First-principles data

crystal & symmetry & system & functional & remark & volume [Å³ per atom] & lab value \\
\hline
HfTaCN & P4/mmm & - & PW91 & - & 11.5 & - \\
EuGe2-type calcium disilicide & - & - & WC & - & 21.1 & volume 22.25 Å³/atom (diffraction) \\
ZrTi4N5 & Immm & at 6 GPa & GFN1-xTB (tight binding) & - & 9.1 & - \\
TaC (tantalum monocarbide) & P3m1 & - & PET-MAD-S 1.6 (machine-learned potential) & - & 14.0 & TaC (Fm-3m): volume 11.04 Å³/atom (diffraction) \\
ordered Hf$_{0.8}$Zr$_{0.2}$C & I4/mmm & - & r²SCAN & - & 12.6 & - \\
ordered InTe$_{0.25}$Se$_{0.5}$S$_{0.25}$ & Fmm2 & -1.5% (001) biaxial strain & LDA & - & 25.6 & - \\
magnesium tin oxide (MgSn$_5$O$_6$) & Pm & at a pressure of 7.5 GPa & PBE+D3(BJ) & - & 15.3 & - \\
ordered ZrSe$_{0.5}$Te$_{1.5}$ & P3m1 & -0.5% (0001) biaxial strain & LDA & - & 27.7 & - \\
calcite-type indium orthoborate & - & - & PET-OMat-S (machine-learned potential) & - & 10.9 & volume 10.36 Å³/atom (296 K, diffraction) \\
ordered Mg$_{0.4}$Zn$_{0.6}$O & R-3m & at a pressure of 9 GPa & SevenNet-0 (machine-learned potential) & - & 9.5 & - \\
zinc-blende ZnS & - & uniaxially strained by -1.6% along [110] & PBE & - & 20.1 & unstrained ZnS (F-43m): volume 19.84 Å³/atom (diffraction) \\
LiCH3O3 & Pna21 & at 1 GPa & PBE+D3(BJ) & - & 9.1 & - \\
Ta-V-Ru compound TaVRu$_2$ & P4/mmm & - & PBE & - & 14.8 & - \\
barium lanthanum tantalum oxide (Ba$_2$LaTaO$_6$) & R-3 & uniaxially strained by -0.75% along [0001] & PET-OMAD-S (machine-learned potential) & - & 16.1 & - \\
Hf4ZnSi & I422 & -2% uniaxial strain along [110] & PET-OMAD-S (machine-learned potential) & - & 18.4 & - \\
SnGeSe2 & Cm & - & PET-OMat-S (machine-learned potential) & - & 26.2 & - \\
GaAlNSb & Pmm2 & - & SCAN & - & 18.3 & - \\
zinc cobalt germanide (ZnCo$_2$Ge) & Fm-3m & - & PBEsol & doubtful & 11.3 & - \\
tantalum vanadium selenide (TaVSe$_5$) & I4mm & at a pressure of 2 GPa & PBEsol & - & 34.6 & - \\
B27-titanium monoboride & - & - & PBEsol & - & 10.4 & volume 10.67 Å³/atom (diffraction) \\
Hf$_2$ZrC$_2$N & P3m1 & - & r²SCAN+rVV10 & - & 12.3 & - \\
hafnium niobium sulfide (HfNb$_3$S$_8$) & I-42m & - & PET-OMat-S (machine-learned potential) & - & 19.5 & - \\
ordered Sn$_{0.2}$Si$_{0.3}$Ge$_{0.5}$ & Cm & - & GFN1-xTB (tight binding) & - & 24.8 & - \\
rock-salt InN & Fm-3m & +0.75% biaxial strain in the (001) plane & MACE-MPA-0 (machine-learned potential) & - & 13.0 & unstrained InN (P63mc): volume 15.39 Å³/atom (diffraction) \\
TaVS5 & I4mm & - & PET-OMAD-S (machine-learned potential) & - & 30.8 & - \\
ordered SrHf$_{0.5}$Zr$_{0.5}$O$_3$ & Pmm2 & at a pressure of 9 GPa & optB88-vdW & doubtful & 13.6 & - \\
rubidium bismuth sulfide (RbBiS$_2$) & R-3m & - & PBE & - & 29.5 & - \\
Hg$_3$STe$_2$ & P3m1 & uniaxially strained by -0.75% along [0001] & PET-OMAD-S (machine-learned potential) & - & 31.3 & - \\
Ru-Co-Ni compound RuCoNi & P2$_1$/m & +1.5% (100) biaxial strain & CHGNet 0.3.0 (machine-learned potential) & - & 12.1 & - \\
In$_2$NP & P-4m2 & - & PBE+D3(BJ) & - & 20.5 & - \\
Lu-Cu-Al compound LuCu$_6$Al$_6$ & Immm & +1.6% (001) biaxial strain & PET-OMat-S (machine-learned potential) & - & 14.7 & - \\
beta′-molybdenum(VI) oxide & P2$_1$/c & -0.5% (001) biaxial strain & r²SCAN & - & 13.3 & unstrained MoO3 (P21/c): volume 13.34 Å³/atom (diffraction) \\